DFT results

DFT (r2SCAN) gives Cr3V2 in No. 139 (under biaxial strain of -0.5% in the (110) plane) an electronic DOS in a window of about ±0.2 eV centered on the Fermi energy of 0.639 states/eV per atom, an energy difference ΔE with respect to the unstrained lattice of 0.612 meV/atom and a mean in-plane normal stress in the tension-positive convention of -1.652 GPa.

In experiments on MgSc2Se4 (Fd-3m), a = 11.128 Å (powder X-ray diffraction). hybrid DFT (HSE06) gives magnesium scandium selenide spinel a unit-cell parameter a of 11.17 angstrom, a density of 4.096 g/cm³ and a mean distance to the closest neighbouring atom of 2.610 angstrom.

DFT (r2SCAN) predicts that AcSCl in No. 216 (under biaxial strain of +0.5% in the (111) plane) has an atomic volume of 29.4 Å3/atom.

hybrid DFT (HSE06) gives SnLiN in No. 186 (remark: doubtful: it includes the strain energy of another functional's geometry) a formation energy per atom of -0.19 eV/atom.